formula & symmetry & system & method & remark & result & lab value \\
\hline
Mo7Ag & P4/mmm & neutral Ag-on-Mo antisite (site 3 of 3), 32-atom cell & r²SCAN & - & avg. 1NN radial relaxation around the defect (+ outward, − inward) 0.085 Å; maximum host-atom displacement 0.088 Å & - \\
N1 Nb1 Ta1 Zr1 & P4/nmm & - & r²SCAN & - & mean atomic volume 15 Å³ per atom & - \\
beta-silver aluminate & - & Y substituting for Ag, 1/8 substitution & HSE & - & theoretical largest energy gap near the Fermi level 1.537 eV; theoretical HOMO-LUMO energy gap ΔE$_{HL}$ 1.170 eV & undoped AgAlO2 (Pna21): band gap 2.95 eV (powder) \\
Pt2 Te1 (10$\bar{1}$0) & P6$_{3}$/mmc & film 13.5 angstroms in thickness & r²SCAN+SOC & doubtful & DOS within ~0.2 eV of E$_{F}$ 0.541 states/eV per atom & - \\
ordered Hg$_{0.2}$Zn$_{0.8}$Se$_{0.2}$Te$_{0.8}$ (11$\bar{2}$0) & R3m & film 4.3 angstroms in thickness & GGA-PBEsol & - & E$_{vac}$ − E$_{CBM}$ 3.3 eV & - \\
nickel selenide & - & (110)-oriented film, roughly 9 angstroms thick & r²SCAN & - & work function 4.8 eV & - \\
Mo2 V3 & R$\bar{3}$m & - & HSE & - & DOS within ~0.4 eV of E$_{F}$ 0.706 states/eV per atom & - \\
La2 Mg1 Si2 & P4/mbm & - & BEEF-vdW & - & DOS within ~0.4 eV of E$_{F}$ 0.430 states/eV per atom & - \\
In1 Sc2 Se1 (11$\bar{2}$0) & P6$_{3}$/mmc & film 9.1 angstroms in thickness & HSE & doubtful: it includes the strain energy of another functional's geometry & E$_{surf}$ 1.0 J m⁻² & - \\
AuAg & P-3m1 & (10-11) surface, 9.6 Å film & EAM (force field) & - & E$_{surf}$ 1.0 J m⁻² & - \\
Rh1 Ru3 & Imm2 & - & MACE-MPA-0 (machine-learned potential) & - & lowest optical phonon frequency at Γ (imaginary shown as negative) 131.6 cm^-1 & - \\
Sc4RuZnGa2 & R-3m & Ir substituting for Ru, 1 in 4 & PET-OMat-S (machine-learned potential) & - & energy of substitution -0.8 eV & - \\
Ge1 Rh5 Sc6 (001) & Immm & film 20.5 angstroms in thickness & BEEF-vdW & - & theoretical band-gap energy 0.0 eV & - \\
Au9 Cu1 & P2/m & - & GGA-PBEsol & - & DOS within ~0.4 eV of E$_{F}$ 0.274 states/eV per atom; maximum zone-centre phonon frequency ω$_{max}$ of the modelled cell 195.1 cm^-1 & - \\
C4 Ti5 V3 & Cm & - & r²SCAN & - & cell length a 10.04 Å; lattice constant b 3.039 Å; unit-cell parameter c 10.24 Å & - \\
ordered Cd$_{0.25}$Zn$_{0.75}$S$_{0.5}$Te$_{0.5}$ (11$\bar{2}$0) & P3m1 & film 10.3 angstroms in thickness & GGA-PBEsol & - & theoretical lowest direct band-gap energy E$_{dir}$ 1.481 eV & - \\
4H(b)-tantalum diselenide & - & Au substituting for Ta (site 1 of 2), 25% Au-doped & r²SCAN+D3(BJ) & - & DOS within ~0.4 eV of E$_{F}$ 0.618 states/eV per atom & - \\
Mo1 O6 Sn2 (001) & P4$_{2}$/mnm & film 9.7 angstroms in thickness & r²SCAN & doubtful & max. atomic spin moment m$_{s}$ 0.000 μ_B & - \\
Rh1 Si2 & Cmce & neutral vacant Rh site, 48-atom supercell & GGA-PBEsol & - & DOS within ~0.4 eV of E$_{F}$ 0.323 states/eV per atom & - \\
Ba1 Ir1 O6 Sb1 & P312 & neutral Sb self-interstitial, 27-atom cell, chemical potentials of the pure elements & r²SCAN+D3(BJ)-ATM & doubtful: it includes the strain energy of another functional's geometry & formation enthalpy -2.0 eV & - \\
Al1 Au2 Ti1 & P4/mmm & - & PBEsol+SOC & - & net magnetic moment μ 0.2 Bohr magnetons per atom & - \\
Ag1 Au5 Zn4 & P4/mmm & - & N12 & doubtful: it includes the strain energy of another functional's geometry & formation energy -0.2 eV per atom & - \\
Ag2 Ca1 Ga1 (100) & Pnma & film 11.6 angstroms in thickness & HSE & doubtful: it includes the strain energy of another functional's geometry & E$_{surf}$ 0.9 J m⁻² & - \\
Br2 Cl4 Cs1 K1 Mn1 & I$\bar{4}$m2 & - & r²SCAN & - & net magnetic moment μ 0.3 Bohr magnetons per atom & - \\